monoclinic InAlTeS2 (space group No. 8) | HSE06+D3(BJ) | volume 24.9 Å³ per atom
triclinic BiSBr (space group No. 2) | PET-OMAD-S+D3(BJ) (machine-learned potential) | volume 25.4 Å³ per atom [experimental value: BiSBr (Pnma): volume 26.00 Å³/atom (diffraction)]
Cd4SSeTe2 (space group I-42m) | DFT (LDA) | volume 29.5 Å³ per atom
orthorhombic Ga3AlNAs3 (space group No. 25) | GFN1-xTB (tight binding) | volume 20.0 Å³ per atom
rhombohedral ZrSe2 (space group No. 166), at 2 gigapascals | GFN1-xTB (tight binding) (remark: doubtful: it relaxed to a cell whose proportions differ from the given one's by over 8%) | volume 23.7 Å³ per atom
monoclinic Y2TaNbSe8 (space group No. 5) | DFT-r2SCAN | volume 24.9 Å³ per atom
HfPtSSe3 (space group P3m1) | r2SCAN+D3(BJ) | volume 22.9 Å³ per atom
orthorhombic Ba2Cu2In (space group No. 71) | r2SCAN+SOC | volume 28.2 Å³ per atom
Hg4S3Se (space group I4/mmm) | mBEEF | volume 21.8 Å³ per atom
monoclinic Ca2PbCl6 (space group No. 12) | rVV10 | volume 27.2 Å³ per atom
tetragonal AlP (space group No. 107) | OFR2 | volume 17.5 Å³ per atom
TiNi2 (space group Fd-3m) | DFT-HSE06 | volume 12.2 Å³ per atom